Calculated properties

## HfWO$_5$ in Pm
r²SCAN results
volume: 13.6 Å3/atom

## NiCoIn in P6$_3$/mmc
SCAN results
net magnetization: 0.58 Bohr magnetons per atom

## NaCl-type BaSe
PBE+D4 results
computed E$_g$: 1.90 eV
expt.: band gap = 3.7 eV

## Ti$_2$SiPb in P$\bar{6}$m2
r²SCAN results
electronic density of states near the Fermi level (within about 0.2 eV): 0.515 states/eV per atom
⟨v$_F$⟩: 3.169 10⁵ m/s

## ZrTa$_3$Si$_4$ in Pmm2
r²SCAN results
remark: doubtful: it includes the strain energy of another functional's geometry
ΔE$_f$: -0.28 eV atom⁻¹

## YAlGa in Cmcm
PBEsol results
ρ: 5.073 g cm⁻³
mean nearest-neighbor separation: 2.777 Å
cell length a: 4.027 Å
lattice constant b: 10.47 Å
lattice parameter c: 5.764 Å
average distance from the Ga site to its 9 nearest neighbors: 2.871 Å

## WMoSe4 in Pmma, +2% biaxial strain in the (100) plane
GFN1-xTB (tight binding) results
computed E$_g$ (direct): 1.312 eV
expt.: unstrained WMoSe4 (alloy, P63/mmc): smallest direct gap = 1.6 eV (80 K, reflectance)

## Au$_2$AgCu in Fm$\bar{3}$m
PET-OMat-S (machine-learned potential) results
c$_{11}$: 115.1 GPa
c$_{12}$: 127.5 GPa
c$_{44}$: 39.33 GPa

## La$_2$FeAlO$_6$ in P4/mmm, external pressure of 20 GPa
PBEsol results
remark: doubtful
net magnetization: 0.22 Bohr magnetons per atom

## TlCl in Pm$\bar{3}$m
PET-MAD-S 1.6 (machine-learned potential) results
volume: 28.3 Å3/atom
expt.: volume = 29.68 Å³/atom (diffraction)

## InGaN$_2$ in P3m1, +1.5% strain along the [1$\bar{1}$00] axis, no transverse cell relaxation
PET-MAD-S 1.6 (machine-learned potential) results
remark: without LO-TO splitting
ω$_{max}$(Γ): 649 cm^-1

## w-BN, +1% [0001] uniaxial strain
PBEsol results
remark: without LO-TO splitting
ω$_{max}$(Γ): 1109 cm^-1
expt.: unstrained BN (hexagonal, AA' stacking, P63/mmc): highest zone-centre phonon = 1366 cm⁻¹ (Raman spectroscopy)